[r2SCAN+D4] C₄N₅S₃ (space group P-1), under uniaxial strain of -1% in the [010] direction: atomic volume = 13.5 Å³ per atom [experiment: unstrained C4N5S3 (P-1): volume = 14.26 Å³/atom (293 K, diffraction)]